Computed values

| Compound | Symmetry | Case | observed | Method | Cell volume per atom [Å^3/atom] |
|---|---|---|---|---|---|
| orthorhombic Au$_2$CdGeTe$_4$ | #38 | - | - | r2SCAN | 31.8 |
| trigonal Rh$_2$Pt$_7$ | #162 | - | - | HSE06 | 14.8 |
| orthorhombic ordered In$_{0.5}$Al$_{3.5}$NP$_3$ | #25 | uniaxially strained by +1.2% along [010] | - | r2SCAN-L | 18.1 |
| MgCu2Cl6 | C2/m | - | - | rVV10 | 21.3 |
| tetragonal MgIrLi$_2$ | #139 | - | - | LDA | 13.7 |
| cubic yttrium monoselenide (YSe) | #216 | - | YSe (Fm-3m): volume = 23.19 Å³/atom (diffraction) | LDA | 30.8 |
| Mg4Sn3GeAs8 | P1 | - | - | PET-MAD-S 1.6 (machine-learned potential) | 27.1 |
| TaCrPt6 | P-6m2 | - | - | HISS | 15.2 |
| tetragonal LiAgBa$_2$Te$_2$F$_2$ | #115 | - | - | HSE06 | 25.0 |
| trigonal Ga$_3$Se$_2$S | #156 | P = 4 GPa | - | rev-vdW-DF2 | 21.6 |
| trigonal Ti$_3$SbO$_2$ | #164 | - | - | PET-OMat-S (machine-learned potential) | 13.1 |
| Ni8AuCuSn2 | P3m1 | - | - | MACE-MPA-0 (machine-learned potential) | 13.0 |
| TaNbInSi | P-3m1 | - | - | MACE-MPA-0 (machine-learned potential) | 19.1 |
| ZrMo2SnS8 | P2/m | at 4 GPa | - | LDA | 17.5 |
| monoclinic Hf$_2$ZrGeO$_8$ | #12 | - | - | PBEsol | 11.7 |
| trigonal TaNb$_6$WC$_4$ | #156 | (0001)-plane biaxial strain: -1% | - | PBEsol | 13.4 |
| orthorhombic BaCuSO | #47 | uniaxially strained by -0.75% along [001] | - | AM05 | 19.9 |
| monoclinic KTlO | #12 | uniaxially strained by +1.6% along [100] | unstrained KTlO (C2/m): volume = 23.41 Å³/atom (diffraction) | vdW-DF | 26.0 |
| tetragonal ordered ZrNbTa$_2$Si$_{0.5}$Ge$_{1.5}$ | #107 | uniaxially strained by +0.8% along [001] | - | PBEsol | 17.5 |
| orthorhombic carbon dioxide (CO$_2$) | #60 | - | CO2 (Pa-3): volume = 14.82 Å³/atom (150 K, diffraction) | MACE-MPA-0+D3(BJ) (machine-learned potential) | 17.5 |
| monoclinic LaRuPbSi | #11 | - | - | MACE-MPA-0 (machine-learned potential) | 22.7 |
| tetragonal PtNiAl$_2$ | #119 | - | - | r2SCAN | 13.2 |
| Cu3RuF7 | Cm | - | - | SevenNet-l3i5 (machine-learned potential) | 12.9 |
| hexagonal Ta$_4$AuC$_2$As | #187 | (0001)-plane biaxial strain: +0.8% | - | PET-MAD-S 1.6 (machine-learned potential) | 14.6 |
| trigonal ordered Ta$_{0.5}$Nb$_{0.5}$WCo$_4$ | #156 | uniaxially strained by -1.5% along [1-100] | - | PET-OMat-S (machine-learned potential) | 12.3 |
| Cu2InAlS2Se2 | P1 | at 1.5 GPa | - | PET-OMAD-S+D3(BJ) (machine-learned potential) | 19.9 |
| tetragonal Ni$_3$Sn | #139 | - | Ni3Sn (Fm-3m): volume = 13.37 Å³/atom (diffraction) | PBEsol | 12.4 |
| tetragonal MnPd$_8$ | #139 | NM calculation | - | PBEsol | 14.1 |
| rhombohedral AgNbN$_2$ | #166 | - | - | PET-OMAD-S (machine-learned potential) | 13.2 |
| orthorhombic ordered In$_{0.875}$Al$_{0.125}$Sb | #25 | - | - | PET-OMAD-S (machine-learned potential) | 26.2 |
| monoclinic Ba$_2$SnIn | #8 | uniaxially strained by -4.5% along [100] | - | r2SCAN | 46.2 |
| tetragonal Ta$_2$Ni | #139 | - | Ta2Ni (I4/mcm): volume = 15.69 Å³/atom (diffraction) | revTPSS | 15.2 |